- Y₃CoGa₅ in P-62m: r2SCAN ΔHf -0.7 eV per atom
- ZrNiRhZn in F-43m: r2SCAN ΔHf -0.6 eV per atom
- LaNiAsN in P4/nmm: r2SCAN ΔHf -1.0 eV per atom
- CuTiPSe₅ in P-1: r2SCAN+rVV10 ΔHf -0.6 eV per atom
- Li2SeBr6 in P-31m: r2SCAN+rVV10 ΔHf -0.9 eV per atom
- C₇H₁₃N₃O₃ in P2₁: r2SCAN+rVV10 ΔHf -0.4 eV per atom
- TiNi6Zn in P4/mmm: r2SCAN ΔHf -0.3 eV per atom
- CoNi₂ in C2/m: r2SCAN ΔHf 0.0 eV per atom
- Hf₃Zr₆O in Cmc2₁: r2SCAN ΔHf -0.6 eV per atom
- Sr₂MnNbO₆ in C2/c: r2SCAN+U ΔHf -3.0 eV per atom
- CaMg₃Ga in P2₁/m: r2SCAN ΔHf -0.2 eV per atom
- C₆H₄N₂O₄ in P2₁/c: r2SCAN+rVV10 ΔHf -0.1 eV per atom; vs measured: formation enthalpy -38.01 kJ/mol (combustion calorimetry)
- Ca4Ir7As6 in Im-3m: r2SCAN ΔHf -0.7 eV per atom
- Mg₃AgIn in Pm-3m: r2SCAN ΔHf -0.1 eV per atom
- Pd₃AuAl₂ in P2₁/m: r2SCAN ΔHf -0.7 eV per atom
- EuFe₂(SeO₃)₄ in P2/m: r2SCAN+U ΔHf -1.5 eV per atom
- RbZnUTe₃ in P2₁/m: r2SCAN+rVV10 ΔHf -1.0 eV per atom
- CaNi4Ag in F-43m: r2SCAN ΔHf 0.0 eV per atom
- Rb₂NaPbCl₅ in Cmc2₁: r2SCAN+rVV10 ΔHf -2.0 eV per atom
- CsCeScS₅ in Cmcm: r2SCAN+rVV10 ΔHf -1.8 eV per atom
- Ti₃As in P4₂/n: r2SCAN ΔHf -0.7 eV per atom
- TaSe2I2 in C2/m: r2SCAN+rVV10 ΔHf -0.6 eV per atom
- Cs2KAgO2 in Pnnm: r2SCAN+rVV10 ΔHf -1.1 eV per atom
- Zr₃PdPtAuZn₃ in P-6: r2SCAN ΔHf -0.7 eV per atom